DFT results

DFT (PBEsol) predicts that the (111) surface of antifluorite Li2Te [Fm-3m] (3.7 Å film) has a conduction band minimum below the vacuum level of 1.60 eV.
PBE+D3(BJ) gives a (101̄0) slab of wurtzite cadmium selenide [P6₃mc, no. 186] (d_slab = 7.6 Å) a conduction band minimum below the vacuum level of 4.30 eV. In experiments on CdSe (wurtzite, P63mc), the electron affinity is 4.95 eV (300 K).
revPBE+D3(BJ) predicts that the (110) surface of SnSeS [Imma] (8.0 Å film) has a conduction band minimum below the vacuum level of 4.86 eV.
HSE06@PBE gives a (112̄0) slab of Ga₂CS [R3m, no. 160] (d_slab = 7.0 Å) a conduction band minimum below the vacuum level of 3.97 eV.
HSE06@PBE predicts that a nanosheet of In₂PBr [Pmn2₁, no. 31] (2-layer) has a conduction band minimum below the vacuum level of 5.19 eV.
HSE06@PBE gives the (010) surface of MgZn2Se3 [Imm2] (6.1 Å film) a conduction band minimum below the vacuum level of 3.61 eV.
MS2 gives a (112̄0) slab of Cd₅S₃Se₂ [R3m, no. 160] (d_slab = 8.5 Å) a conduction band minimum below the vacuum level of 4.26 eV.
revPBE predicts that a (112̄0) slab of CuPt-ordered Ga₂PAs (d_slab = 6.0 Å) has a conduction band minimum below the vacuum level of 4.62 eV.
HSE06@PBE predicts that a (001) slab of B1 rubidium fluoride (d_slab = 16.8 Å) has a conduction band minimum below the vacuum level of 0.65 eV.
HSE06@PBE gives a nanosheet of 2H-tin disulfide (1 monolayer) a conduction band minimum below the vacuum level of 4.94 eV. In the lab, SnS2 (P-3m1) shows an electron affinity of 4.2 eV.
DFT (PBE) gives a (100) slab of In₅N₄As [Imm2, no. 44] (d_slab = 5.5 Å) a conduction band minimum below the vacuum level of 4.48 eV.
DFT (r2SCAN) predicts that a nanosheet of SnTiS₄ [C2/m, no. 12] (3-layer) has a conduction band minimum below the vacuum level of 6.46 eV.
DFT (PBE) gives a (101̄0) slab of 4H-silicon carbide (d_slab = 8.1 Å, hydrogen termination) a conduction band minimum below the vacuum level of 2.27 eV.
DFT (PBEsol) predicts that a (112̄0) slab of wurtzite aluminum antimonide (d_slab = 4.4 Å) has a conduction band minimum below the vacuum level of 3.85 eV. When AlSb (zincblende, F-43m) is measured, the electron affinity is 3.65 eV.
DFT (LDA) predicts that a nanosheet of InS (indium monosulfide) [R3m, no. 160] (2-layer) has a conduction band minimum below the vacuum level of 5.10 eV.
rev-vdW-DF2 predicts that a sheet of 2H-WS2 [P63/mmc] (5 layers) has a conduction band minimum below the vacuum level of 4.28 eV. Experiment gives WS2 (R3m) an electron affinity of 3.62 eV (film, 1 layer, inverse photoemission with UPS).